DFT results

formula  space group  method  result  measured
triclinic Cs4PdP2O8  P-1, #2  HSE06  calculated min. direct gap 4.09 eV; ρ_calc 4.19 g cm⁻³; energy relative to competing phases -29 meV per atom  -
triclinic Cu2KAsS3  P-1, #2  HSE06  calculated min. direct gap 2.40 eV; ρ_calc 3.79 g cm⁻³; energy relative to competing phases -3 meV per atom  -
tetragonal Ba3SiO5  I4/mcm, #140  r2SCAN  calculated min. direct gap 4.03 eV  -
hexagonal SrNaAs  P-62m, #189  HSE06  calculated min. direct gap 1.61 eV  -
24R-SiC  -  HSE06  calculated min. direct gap 3.81 eV  SiC (3C, F-43m): smallest direct gap = 6.0 eV (298 K)
orthorhombic SnTi2CaO6  Amm2, #38  r2SCAN  calculated min. direct gap 1.95 eV  -
tetragonal AlGaSb2  I-42d, #122  HSE06  calculated min. direct gap 1.57 eV  -
KInO2  R-3m  HSE06  calculated min. direct gap 3.95 eV  -
Ba4Bi2O  I4mm  r2SCAN+rVV10  calculated min. direct gap 0.86 eV  -
tetragonal BeCdSi2N4  I-4, #82  HSE06  calculated min. direct gap 4.93 eV; calculated band gap with SOC 4.39 eV  -
anticotunnite Rb2S  -  HSE06  calculated min. direct gap 3.01 eV  -
tetragonal AlLiSe2  I-42d, #122  HSE06  calculated min. direct gap 3.97 eV; calculated band gap with SOC 3.88 eV  AlLiSe2 (Pna21): band gap = 3.6 eV (powder, optical band gap)
triclinic Ta3Bi7O18  P1, #1  HSE06  calculated min. direct gap 3.88 eV; calculated band gap with SOC 3.32 eV  -
thortveitite-type In2Ge2O7  -  r2SCAN  calculated min. direct gap 2.75 eV  band gap = 4.43 eV
rocksalt AgF  -  HSE06  calculated min. direct gap 3.05 eV  smallest direct gap = 4.63 eV (single crystal, direct transition at zone centre)
monoclinic Zr2Li6O7  C2/c, #15  HSE06  calculated min. direct gap 5.80 eV; ρ_calc 3.60 g cm⁻³; energy relative to competing phases -14 meV per atom  -
monoclinic TlLi3Cl6  C2/m, #12  HSE06  calculated min. direct gap 3.44 eV; calculated band gap with SOC 3.29 eV  -
monoclinic Cr2P3O11  C2/c, #15  HSE06  calculated min. direct gap 0.56 eV; ρ_calc 3.23 g cm⁻³; energy relative to competing phases 61 meV per atom  -
tetragonal Si2BP  I-42d, #122  HSE06  calculated min. direct gap 0.94 eV  -
tetragonal Cu2LiSbS4  I-42m, #121  r2SCAN+rVV10  calculated min. direct gap 0.40 eV  -
triclinic MnAgF6  P-1, #2  HSE06  calculated min. direct gap 2.40 eV  -
dolomite-type SrSnB2O6  -  HSE06  calculated min. direct gap 6.29 eV  -
trigonal Ca2BaO3  P-3m1, #164  HSE06  calculated min. direct gap 4.07 eV  -
pyrite-type RuS2  Pa-3  HSE06  calculated min. direct gap 2.12 eV; calculated band gap with SOC 1.72 eV  smallest direct gap = 1.85 eV, band gap = 1.4 eV (laurite, approximate value)